{"compound": "CO2", "space_group": "C2221", "method": "vdW-DF-cx", "remark": "doubtful: it includes the strain energy of another functional's geometry", "formation energy per atom [eV atom⁻¹]": -0.85}
{"compound": "Ba2ZrSnO6", "space_group": "Fm-3m", "system": "8 GPa", "method": "HSE06@PBE", "calculated E_g^dir [eV]": 6.566, "observed": "BaZr0.5Sn0.5O3 (alloy, Pm-3m) at ambient pressure: band gap 4.2 eV (UV-vis diffuse reflectance at room temperature)"}
{"compound": "W2Mo", "space_group": "P-3m1", "method": "PET-MAD-S 1.6 (machine-learned potential)", "remark": "without LO-TO splitting", "top zone-centre optical mode [cm-1]": 202}
{"compound": "TiSi3O8", "space_group": "R-3m", "system": "R3m order with 12% unlike pairs", "method": "PBE", "V/N [Å³/atom]": 19.2}
{"compound": "InBSb2", "space_group": "P3m1", "method": "PBEsol", "remark": "without LO-TO splitting", "top zone-centre optical mode [cm-1]": 509}
{"compound": "cubic perovskite CaSnO3", "space_group": "Pm-3m", "method": "rigid-ion Morse (force field)", "V/N [Å³/atom]": 12.9, "observed": "volume 10.97 Å³/atom (diffraction)"}
{"compound": "Sc12MnCoTe4", "space_group": "P-62m", "system": "(0001) in-plane biaxial strain of +1.5%", "method": "PBEsol", "unit-cell parameter a [Å]": 7.738, "c-axis lattice parameter [Å]": 7.403, "density ρ [g/cm³]": 5.034, "mean nearest-neighbour (NN) spacing [Å]": 2.815, "minimum first-shell distance around Co [Å]": 2.580, "largest Co–ligand distance in the first coordination shell [Å]": 2.580}
{"compound": "W4VN5", "space_group": "I4/m", "system": "at 1.5 GPa", "method": "BLYP", "remark": "doubtful", "net magnetization [Bohr magnetons per atom]": 0.22}
{"compound": "WMoAl10", "space_group": "P312", "system": "(0001) in-plane biaxial strain of -2%", "method": "PBEsol", "(0001) out-of-plane strain [%]": 0.866}
{"compound": "Cs5NaSe3", "space_group": "P-62m", "method": "r2SCAN", "V/N [Å³/atom]": 46.1}
{"compound": "Sr3ZrHfTiO9", "space_group": "Amm2", "system": "(100) in-plane biaxial strain of +1.5%", "method": "r2SCAN", "V/N [Å³/atom]": 13.7}
{"compound": "BaSrZrSnO6", "space_group": "F-43m", "system": "(001) in-plane biaxial strain of -1.2%", "method": "rigid-ion Morse (force field)", "V/N [Å³/atom]": 13.9}
{"compound": "In8P5Sb3", "space_group": "Pm", "method": "PET-MAD-S 1.6 (machine-learned potential)", "B_0 [GPa]": 55}
{"compound": "Sr3Ge2As4", "space_group": "P21/c", "method": "PBEsol", "V/N [Å³/atom]": 26.9, "observed": "volume 27.21 Å³/atom (diffraction)"}
{"compound": "VWGe2Si2", "space_group": "P4/mmm", "system": "(001) in-plane biaxial strain of -1%", "method": "r2SCAN", "unit-cell parameter a [Å]": 3.200, "c-axis lattice parameter [Å]": 7.994, "density ρ [g/cm³]": 8.847, "mean nearest-neighbour (NN) spacing [Å]": 2.558, "minimum first-shell distance around Ge [Å]": 2.606, "largest Ge–ligand distance in the first coordination shell [Å]": 2.783}
{"compound": "CoPt2Ni2Si4", "space_group": "P3m1", "system": "-0.5% uniaxial deformation along [0001]", "method": "SevenNet-0 (machine-learned potential)", "V/N [Å³/atom]": 14.1}
{"compound": "ScRuFe2O6", "space_group": "R3", "method": "WC", "remark": "doubtful: it includes the strain energy of another functional's geometry", "formation energy per atom [eV atom⁻¹]": -1.85}
{"compound": "NbN", "space_group": "I41md", "system": "(100) in-plane biaxial strain of +2%", "method": "PET-OMat-S (machine-learned potential)", "strain energy per atom [meV/atom]": 17.77, "average of the two in-plane principal stresses (tension taken as positive) [GPa]": 12.43}
{"compound": "InGaTe2", "system": "atomically thin sheet", "method": "HSE06@PBE", "calculated band gap [eV]": 1.93}
{"compound": "Ru11Rh", "space_group": "Amm2", "system": "(010) in-plane biaxial strain of +2.4%", "method": "r2SCAN", "largest Rh–ligand distance in the first coordination shell [Å]": 2.777, "(010) out-of-plane strain [%]": -1.360}
{"compound": "PrMnCo", "space_group": "Ima2", "method": "PBE", "largest Mn–ligand distance in the first coordination shell [Å]": 2.587}
{"compound": "TaMo2N3", "space_group": "P-6m2", "method": "r2SCAN", "density of states within about 0.4 eV of the Fermi energy [states/eV per atom]": 0.395}
{"compound": "Hf2W3N5", "space_group": "R-3m", "method": "PBE", "remark": "doubtful: it includes the strain energy of another functional's geometry", "formation energy per atom [eV atom⁻¹]": -0.69}
{"compound": "alpha-quartz BeF2", "system": "(0001) in-plane biaxial strain of +0.75%", "method": "HSE06@PBE", "calculated band gap [eV]": 10.64}